First-principles data

According to PBE0, SmTmO3 (Pnma) has a formation energy per atom of -3.7 eV per atom.
At the r2SCAN meta-GGA level, the (021) surface of CuSn2Sb3 (Cc) shows a γ$_{surf}$ of 0.6 J m⁻².
According to r2SCAN+U, Mn$_2$FeTaO$_6$ (R3, No. 146) has a density of 6.59 g/cm^3 and a decomposition energy (negative if stable) of 29 meV per atom.
At the HSE06 with independent particles level, KBiO$_2$ (C2/c, No. 15) shows a HSE06 high-frequency dielectric constant in the independent-particle approximation of 3.88 and an optical absorption coefficient at 248 nm (HSE06 bands) of 31.30 per μm.
At the HSEsol level, Ba2HgO2I2 (C2/m) shows a clamped-ion dielectric permittivity ε(∞) of 4.08, a min. optical phonon freq. (Γ point) of 54 1/cm and a maximum zone-center phonon frequency with LO-TO splitting of 629 1/cm.
According to r2SCAN meta-GGA, TiAl3-type TaGa$_3$ has a width of the spectral range with hyperbolic behavior of 0.00 eV, a CIELAB chroma of 6, a L* of 77, an a* of 2, a CIELAB b* of -5 and a minimum plasma frequency over polarization directions of 2.45 eV.
According to r2SCAN+rVV10, KHgAs (P6$_3$/mmc, No. 194) has a V/N of 29 Å^3/atom. As measured, it has a volume of 29.24 Å³/atom (diffraction).
At the G₀W₀@r2SCAN level, Sc$_5$SbTe$_4$ (I4/m, No. 87) shows a hot-electron lifetime at 2 eV (G0W0) of 1.3 fs, a hot-electron inelastic mean free path at 2 eV calculated with G0W0 of 0.46 nm, a hot-electron inelastic mean free path at 5 eV calculated with G0W0 of 0.6 nm, a G0W0 hole lifetime at 2 eV of 9.6 fs and a hole λ$_{inel}$ (2 eV, G₀W₀) of 3.9 nm.